Simulation summary

When alpha-Sn$_2$Pd is calculated with DFT-LDA, the V/N is 21 Å³/atom. In the lab, it shows a volume of 21.37 Å³/atom (diffraction).
We ran MS2 on KNbO3 (space group Pm-3m) and found that its formation energy from the elements is -2.6 eV per atom. As measured, KNbO3 (orthorhombic perovskite, Amm2) has a formation enthalpy of -1336 kJ/mol (powder, 298 K, oxide melt solution calorimetry with thermochemical cycle).
When full-Heusler AlVMn$_2$ is calculated with DFT (PBE), the formation energy from the elements is -0.3 eV per atom.
When tetragonal TlInTe2 (space group I4/mcm) (on the r2SCAN+rVV10 structure) is calculated with B3LYP, the calculated smallest valence-to-conduction band separation at the same k-point is 1.54 eV.
When Cr3C2 (space group Pnma) is calculated with DFT-LDA, the V/N is 8 Å³/atom. When it is measured, the volume is 8.98 Å³/atom (diffraction).
When Rb$_3$Ti$_3$O$_{20}$P$_5$ (space group Pca2$_1$) is calculated with HSE06+D3, the calculated smallest valence-to-conduction band separation at the same k-point is 4.55 eV. In the lab, it shows a band gap of 3.54 eV (orthorhombic, UV-Vis diffuse reflectance).
We ran revPBE on CeCoIn$_5$ intermetallic (space group P4/mmm, tetragonal) and found that its G$_{iso}$ is 36.9 GPa, its Young's modulus (isotropic average) is 91.8 GPa, its polycrystalline Poisson's ratio ν is 0.245, its single-crystal elastic constant C11 is 111 GPa, its single-crystal elastic constant C12 is 32.2 GPa and its single-crystal elastic constant C13 is 36.0 GPa.
When zinc-blende AlAs (space group F-43m) is calculated with r²SCAN+rVV10, the G$_{iso}$ is 44.7 GPa, the Young's modulus (isotropic average) is 112 GPa, the polycrystalline Poisson's ratio ν is 0.258, the single-crystal elastic constant C11 is 118 GPa, the single-crystal elastic constant C12 is 57.4 GPa and the single-crystal elastic constant C13 is 57.4 GPa. In experiments on it, the shear modulus is 44 GPa, the Young's modulus is 116 GPa, the Poisson's ratio is 0.27, the C11 is 120 GPa and the C12 is 57.2 GPa (zinc blende, 300 K).
When rock-salt RbI (space group Fm-3m) is calculated with DFT-LDA, the formation energy from the elements is -1.5 eV per atom. Experimentally, it has a formation enthalpy of -330 kJ/mol (298 K, thermochemical table).
When CaC2-type BaC$_2$ is calculated with r²SCAN0, the V/N is 23 Å³/atom.
We ran BLYP on Laves phase Bi$_2$Rb and found that its longitudinal elastic wave velocity is 2.16 km s⁻¹, its transverse sound velocity is 0.983 km s⁻¹ and its Debye temperature θ$_D$ is 95.5 K. In the lab, Bi2Rb (Fd-3m) shows a Debye temperature of 127 K (single crystal, calorimetric, low-temperature specific heat).
When K$_4$GeP$_4$S$_{12}$ (space group C2/c) (geometry optimized at the r²SCAN+rVV10 level) is calculated with HSE06 with spin-orbit coupling, the calculated band gap is 3.2 eV. In the lab, K4GeP4S12 (monoclinic) shows a band gap of 3.0 eV (single crystal).
When alunite (KAl$_3$S$_2$O$_{14}$H$_6$) is calculated with vdW-DF-cx, the lattice parameter a is 7.019 angstrom and the lattice constant c is 17.108 angstrom. When it is measured, a = 6.96, c = 17.35 Å (alunite).
We ran r²SCAN with independent particles and HSE06's gap, where absorption reaches 1 per μm on hashemite (CrBaO$_4$) (using the r²SCAN-relaxed structure) and found that its calculated optical band gap energy is 4.41 eV. Measurements on CrBaO4 (Pnma) find a band gap of 2.63 eV (powder, UV-visible diffuse reflectance).
When PdCs$_2$Se$_8$ (space group I4$_1$/acd) is calculated with r²SCAN0, the formation energy from the elements is -0.6 eV per atom.
We ran DFT (PBEsol) on InSb$_2$Se$_4$Br (space group C2/m) and found that its V/N is 27 Å³/atom. When InSb2Se4Br (C2/m) is measured, the volume is 27.35 Å³/atom (293 K, diffraction).
We ran vdW-DF2 on monoclinic GaTe (space group C2/m) and found that its lattice parameter a is 18.284 angstrom, its lattice parameter b is 4.316 angstrom, its lattice constant c is 10.995 angstrom and its lattice parameter β is 104.11 deg. When GaTe (C2/m) is measured, a = 17.404, b = 4.077, c = 10.456 Å (on the paper's own axes).
When X2-Y$_2$SiO$_5$ (space group C2/c) is calculated with r²SCAN+rVV10, the formation energy from the elements is -3.7 eV per atom. Measurements on it find a formation enthalpy of -2868 kJ/mol (high-temperature drop solution calorimetry).
We ran DFT (PBEsol) on CoP$_3$ skutterudite and found that its V/N is 14 Å³/atom. When CoP3 (Im-3) is measured, the volume is 14.33 Å³/atom (diffraction).
We ran BLYP on ZnTm$_2$BaO$_5$ (space group Pnma) and found that its lattice parameter a is 12.413 angstrom, its lattice parameter b is 5.751 angstrom and its lattice constant c is 7.152 angstrom. As measured, it has a = 12.255, b = 5.678, c = 7.019 Å (diffraction, on the paper's own axes).
When Mn3Al2Si3O12 (space group Ia-3d) is calculated with revTPSS, the local spin moment on Mn is 4.27 μB.
When spinel Cr$_2$FeS$_4$ is calculated with PBE0, the Debye temperature θ$_D$ is 415 K. When it is measured, the Debye temperature is 250 K (cubic spinel, Moessbauer Debye temperature, Moessbauer spectroscopy).
We ran r²SCAN+D3 on braunite Mn$_7$SiO$_{12}$ (remark: D3 may have made this false) and found that its formation energy from the elements is -2.3 eV per atom. Experimentally, it has a formation enthalpy of -4261 kJ/mol (braunite, powder, 298.15 K, phase equilibrium with third-law analysis).
When wurtzite InN (space group P63mc) is calculated with optB86b-vdW, the longitudinal elastic wave velocity is 5.40 km s⁻¹, the transverse sound velocity is 2.77 km s⁻¹ and the Debye temperature θ$_D$ is 368 K. Experiment gives it a Debye temperature of 660 K (298 K).
We ran revTPSS on K$_2$O$_2$ (space group Cmce) and found that its formation energy from the elements is -1.1 eV per atom. Measurements on it find a formation enthalpy of -494.1 kJ/mol (298.15 K).
We ran GLLB-SC on Pb2VO2(SeO3)2Cl (space group P21) (on the r2SCAN structure) and found that its calculated smallest valence-to-conduction band separation at the same k-point is 2.23 eV.
We ran BLYP on Mo$_{10}$Ag$_6$O$_{33}$ (space group P-1) (remark: it relaxed far from the starting structure) and found that its formation energy from the elements is -1.8 eV per atom.
When Zn$_3$As$_2$ (space group P4$_2$/nmc) is calculated with DFT (PBEsol), the formation energy from the elements is -0.1 eV per atom. Experimentally, it has a formation enthalpy of -136 kJ/mol.
We ran optB86b-vdW on MnBaO$_3$ (space group P6$_3$mc) and found that its V/N is 13 Å³/atom. Experimentally, MnBaO3 (P63/mmc) has a volume of 13.03 Å³/atom (diffraction).
When triclinic WCuO$_4$ (space group P-1) is calculated with PBE+U, Reuss's bound, as under hydrostatic pressure, the compression modulus is 38 GPa. Measurements on it find a bulk modulus of 139 GPa (triclinic cuproscheelite, high-pressure powder x-ray diffraction).
When beta-MoAg$_2$O$_4$ is calculated with HSE06+D3 (remark: D3 may have made this false; without LO-TO splitting), the highest optical phonon frequency at Γ is 925 cm-1. When it is measured, the highest zone-centre phonon is 872 cm⁻¹ (powder, 295 K, micro-Raman).
We ran HSE06+D3 on chalcopyrite SnCdAs$_2$ and found that its G$_{iso}$ is 27.2 GPa, its Young's modulus (isotropic average) is 71.3 GPa, its polycrystalline Poisson's ratio ν is 0.310, its single-crystal elastic constant C11 is 85.9 GPa, its single-crystal elastic constant C12 is 50.7 GPa and its single-crystal elastic constant C13 is 51.2 GPa. In experiments on it, the Young's modulus is 75.3 GPa.